When the (110) surface of rutile TiO2 [P42/mnm] (9.6 Å film) is calculated with r2SCAN+rVV10, the ionization potential (IP) is 7.72 eV. Experimentally, it has an ionisation energy of 8.2 eV ((110) face).
We ran DFT (PBE) on a (11$\bar{2}$0)-oriented surface of CuInS$_{2}$ (copper indium disulfide) [P3m1] (5.9 Å thick film) and found that its ionization potential (IP) is 5.04 eV. In experiments on CuInS2 (I-42d), the ionisation energy is 5.05 eV.
When a (010)-oriented surface of TiSc$_{2}$SiO$_{7}$ [Cm] (4.4 Å thick film) is calculated with RPBE, the ionization potential (IP) is 4.95 eV.
When a (010)-oriented surface of ordered Ge$_{0.5}$Si$_{0.5}$O$_{2}$ [Pc] (7.1 Å thick film) is calculated with WC, the ionization potential (IP) is 7.86 eV.
We ran SCAN on a (100)-oriented surface of ordered Mg$_{0.8}$Zn$_{0.2}$O [C2/m] (8.6 Å thick film) and found that its ionization potential (IP) is 4.47 eV.
We ran DFT (PBE) on the (11-20) surface of wurtzite InP [P63mc] (4.2 Å film) and found that its ionization potential (IP) is 5.58 eV. Experiment gives InP (phase not stated) an ionisation energy of 5.69 eV (photothreshold).
When a (10$\bar{1}$0)-oriented surface of Cd$_{2}$MgSe$_{3}$ [P6$_{3}$mc] (3.8 Å thick film) is calculated with revPBE, the ionization potential (IP) is 5.59 eV.
When an isolated sheet of ordered GaSe$_{0.5}$S$_{0.5}$ [R3m] (layer number N = 1) is calculated with r2SCAN+rVV10 (remark: doubtful), the ionization potential (IP) is 6.24 eV.